- Pb2Zn3S2Te3 (R3m): DFT (PBEsol) volume per atom 29.9 Å^3/atom
- Ga2TaTi4V (I4/mmm): DFT (PBEsol) (remark: without LO-TO splitting) highest phonon wavenumber at q = 0 (without LO–TO splitting) 279 cm⁻¹
- CdNiC2O6 (R-3): PBEsol+SOC max. atomic spin moment m_s 1.581 μB, max. abs. orbital moment on a single atom 0.143 μB
- SrMgPd2Ga (I-4m2): WC DOS within ~0.2 eV of E_F 0.460 states/eV per atom
- GeSc2Se6Si (R3), under biaxial strain of -4.5% in the (0001) plane, other dimensions fixed: HSE06+D3(BJ) calculated band gap E_g 1.32 eV
- AlMnPdRu (F-43m), fixed MnRuNiAl cell: PBEsol+DMFT largest paramagnetic-state d-shell local moment at long times 3.516 μB, maximum short-time (τ = 0) d-shell moment 3.689 μB
- CaMg3O4 (Cmmm): r2SCAN meta-GGA volume per atom 10.5 Å^3/atom
- Na3S2Se2Ta (Fmm2): r2SCAN+D3(BJ)-ATM calculated band gap E_g 2.76 eV
- CdZnHg2Se3Te (Cm): DFT (PBEsol) volume per atom 28.4 Å^3/atom
- Bi2HfS2Zr (Imm2): PET-MAD-S 1.6 (machine-learned potential) ΔH_f -0.91 eV per atom
- Hg5SSeTe3 (Cm): MS-PBEl (remark: doubtful: it includes the strain energy of another functional's geometry) ΔH_f -0.18 eV per atom
- SnZr2 (I4/mcm): MS0 volume per atom 22.6 Å^3/atom
- AsNb (I41md), under biaxial strain of +2% in the (110) plane, other dimensions fixed: CHGNet 0.3.0 (machine-learned potential) total energy per atom referenced to zero strain 11.32 meV per atom, mean biaxial stress (tension positive) 4.498 GPa
- fluorite-type AuIn2, under uniaxial strain of +1.5% in the [110] direction, other dimensions fixed: optB88-vdW (remark: without LO-TO splitting) highest phonon wavenumber at q = 0 (without LO–TO splitting) 114 cm⁻¹
- Pb3SSe2 (P-3m1): PET-MAD-S 1.6 (machine-learned potential) volume per atom 28.6 Å^3/atom
- Co3CdN (Pm-3m): r2SCAN meta-GGA calculated band gap E_g 0.00 eV
- AgAl2Ru2Ti (Cmmm): HSE06 hybrid DFT calculated band gap E_g 0.00 eV
- CPTa4 (C2/m): HSE06 hybrid DFT DOS within ~0.2 eV of E_F 0.329 states/eV per atom
- ordered Mo0.75W0.25S3 (P4): TM (remark: doubtful: it includes the strain energy of another functional's geometry) E_mix (ref. WS3 and MoS3, both P4/ncc) -0.172 meV per atom
- Cd3PbS3Te (P3m1): HISS volume per atom 29.7 Å^3/atom
- AgRhTi4 (P4/mmm): mBEEF ΔH_f -0.40 eV per atom
- Al3VZr2 (R-3m), under uniaxial strain of +1.2% in the [0001] direction: DFT (PBEsol) lowest optical-branch frequency at the BZ center (negative for an imaginary mode) 131.9 cm⁻¹
- BaCu2S2 (I41/amd): DFT (PBEsol) volume per atom 24.0 Å^3/atom; vs lab value: BaCu2S2 (Pnma): volume = 19.51 Å³/atom (diffraction)
- Cd2MnS3 (P63mc): DFT-LDA (remark: not the ground state) max. atomic spin moment m_s 4.194 μB